Computed values

DD-r²SCANH predicts that a neutral silicon-site vacancy (V$_{Si}$) in ZnMnSiO$_5$ in P$\bar{1}$ (32-atom cell) (remark: not the ground state; doubtful) has a calculated widest gap near the Fermi level of 1.515 eV, a calculated gap between filled and empty levels of 1.515 eV, a net spin moment of the cell of 8 μB and a largest spin moment on one atom of 2.561 μB. HSE06 gives Sn$_2$GeSeTe$_2$ in P3m1 a calculated widest gap near the Fermi level of 0.579 eV and a calculated gap between filled and empty levels of 0.579 eV. DD-RSH-CAM gives substitutional titanium on the lutetium site (Ti$_{Lu}$) (7-fold site) in Lu$_3$TaO$_7$ in C222$_1$ (1 in 12) a calculated widest gap near the Fermi level of 4.688 eV, a calculated gap between filled and empty levels of 4.688 eV, a net spin moment of the cell of 1 μB and a largest spin moment on one atom of 0.765 μB. PBEsol predicts that a neutral indium-site vacancy (V$_{In}$) in Sr$_2$InSbO$_6$ in P2$_1$/c (40-atom cell) has a calculated widest gap near the Fermi level of 2.455 eV and a calculated gap between filled and empty levels of 0.000 eV. Experimentally, undoped Sr2InSbO6 (P21/c) has a band gap of 4.2 eV (powder, diffuse reflectance).